| Crystal | Space group | Method | V/N [Å³/atom] | experiment |
|---|---|---|---|---|
| Be2IBr3 | Cm | PBE+D3(BJ) | 29 | - |
| Hg2STe | R3m | GGA-PBEsol | 30 | - |
| WHfO₄ | No. 7 | GGA-PBEsol | 11 | - |
| TiSrO₃ | No. 160 | GGA-PBEsol | 12 | TiSrO3 (Pm-3m): volume 11.91 Å³/atom (diffraction) |
| ordered TiGe₀.₅Si₁.₅ | No. 13 | PET-OMAD-S (machine-learned potential) | 14 | - |
| GaInLi₂Se₄ | No. 6 | MACE-MPA-0+D3(BJ) (machine-learned potential) | 24 | - |
| CoFeB | No. 69 | GGA-PBEsol | 9 | - |
| ordered Ga₀.₅Al₀.₅As | No. 156 | PET-OMat-S+D3(BJ) (machine-learned potential) | 23 | - |
| VNbTiN₃ | No. 5 | r²SCAN | 10 | - |
| greenockite (CdS) | - | GGA-PBEsol | 25 | volume 25.12 Å³/atom (diffraction) |
| ZnCd₄S₂Se₃ | No. 44 | PET-OMAD-S (machine-learned potential) | 25 | - |
| ordered Hg₀.₁₂₅Zn₀.₈₇₅S | No. 6 | GGA-PBE | 21 | - |
| Nb₄Ca₂SrBaO₁₂ | No. 107 | GGA-PBE | 13 | - |
| Ag₈OF₃ | No. 164 | SevenNet-l3i5 (machine-learned potential) | 16 | - |
| Al3InS6 | R3 | MACE-MPA-0 (machine-learned potential) | 19 | - |
| TlSe-type InTlS₂ | No. 140 | GGA-PBEsol | 25 | InTlS2 (P63/mmc): volume 23.63 Å³/atom (diffraction) |
| LaSiGeTaO₈ | No. 119 | SevenNet-l3i5 (machine-learned potential) | 13 | - |
| ordered Sn₀.₂₅Si₀.₇₅O₂ | No. 12 | r²SCAN | 9 | - |
| Pt₄Ti₄Si₃Ge | No. 215 | MACE-MPA-0 (machine-learned potential) | 17 | - |
| TiBaS₂O | No. 123 | BLYP | 21 | - |
| SnSeS | Imma | PET-MAD-S 1.6 (machine-learned potential) | 25 | - |
| YSc4Al2N7 | Cm | GGA-PBEsol | 11 | - |
| SnWO5 | Pmc21 | GGA-PBEsol | 16 | - |
| B1 CsF | - | PET-MAD-S 1.6 (machine-learned potential) | 27 | volume 27.11 Å³/atom (diffraction) |
| wurtzite ZnS | No. 186 | GGA-PBE | 20 | volume 19.81 Å³/atom (diffraction) |
| Cd4SSeTe2 | Pmm2 | GGA-PBE | 32 | - |
| quaternary Heusler AlCoFeV | - | SevenNet-0 (machine-learned potential) | 12 | - |
| Ni₃Co₂Fe | No. 12 | GGA-PBEsol | 11 | - |
| RbTlO | P4/nmm | SevenNet-l3i5+D3(BJ) (machine-learned potential) | 32 | - |
| HfSSe | P3m1 | PBE+D3(BJ) | 23 | - |
| Ga₂Ag₂SeS₃ | No. 5 | GGA-PBEsol | 22 | - |
| La₂RbCsSi₈ | No. 5 | GGA-PBEsol | 24 | - |